Simulation summary

HISS gives chalcopyrite BCuS₂ a theoretical electronic band gap of 3.23 eV. As measured, it has a band gap of 3.61 eV (powder, UV-Vis diffuse reflectance). r2SCAN predicts that Ge₂Se₆Te [C2/m] has a theoretical electronic band gap of 0.00 eV. vdW-DF2 gives Li₂N₂Sn [P-3m1] a theoretical electronic band gap of 1.43 eV. HSE06 gives MgPbZnSe3 [P3m1] (on the lattice of MgHgZnSe3) a theoretical electronic band gap of 1.60 eV. LDA (VWN) gives CsKRbSb [F-43m] a theoretical electronic band gap of 0.68 eV. LAK gives Bi₂CdCs₂Sr [P-4m2] (same cell size and shape as Cs₂SrMgBi₂) a theoretical electronic band gap of 0.36 eV. DD-PBE0 predicts that BaCdOSe [P63mc] (+1.5% biaxial strain in the (0001) plane) has a theoretical electronic band gap of 2.85 eV. HSE06 predicts that AlFeNiTi [F-43m] (remark: doubtful) has a theoretical electronic band gap of 0.00 eV. TASK predicts that In3AlS6 [Cm] (+1.2% shear strain between [100] and [010]) (remark: doubtful: the cells may differ in a second way, such as a distortion that only some of them made, so their differences needn't come from the stated change) has a theoretical electronic band gap of 1.36 eV. HSE06 predicts that anatase-type NOTa has a theoretical electronic band gap of 2.64 eV. Measurements on NOTa (β) find a band gap of 2.4 eV. WC predicts that BaSe3 [P-421m] has a theoretical electronic band gap of 0.83 eV. Experiment gives it a band gap of 1.6 eV (powder, optical absorption edge). HISS predicts that Pb₆SSe₅ [C2/m] (+0.5% (100) biaxial strain) has a theoretical electronic band gap of 0.85 eV. PBEsol gives MoZr₃ [Cmmm] a theoretical electronic band gap of 0.00 eV. DD-RSH-CAM gives Ag₂BeGeSeTe₃ [P1] ((001) biaxial strain, ε∥ = +3%, ε⊥ = 0) a theoretical electronic band gap of 1.28 eV. HSE06@PBE predicts that N₂SiZn [R-3m] (uniaxially strained by +0.8% along [0001]) has a theoretical electronic band gap of 3.63 eV. HSE12+SOC predicts that B₂Ni₂Ti [I4/mmm] has a theoretical electronic band gap of 0.00 eV. HSEsol gives MoTa₂W [F-43m] a theoretical electronic band gap of 0.00 eV. HSE06 predicts that MgIr2Al3 [P4/mmm] has a theoretical electronic band gap of 0.00 eV. HSE06 predicts that In₂NaRbSi₂ [P4mm] (same cell size and shape as KNaIn₂Si₂) has a theoretical electronic band gap of 0.00 eV. HSEsol gives Hf₃SSe₂Te₃ [P1] a theoretical electronic band gap of 0.46 eV. M06-SX gives AsGa₂In₂P₃ [Cmm2] a theoretical electronic band gap of 1.57 eV. PBEsol+U predicts that Ba₃HfO₉Ti₂ [P-3m1] has a theoretical electronic band gap of 2.37 eV. DD-r2SCANH gives CaF₆Ti [Fm-3m] a theoretical electronic band gap of 11.24 eV. HSE06+D3(BJ) predicts that As₃PTe₆ [Pm] has a theoretical electronic band gap of 0.18 eV.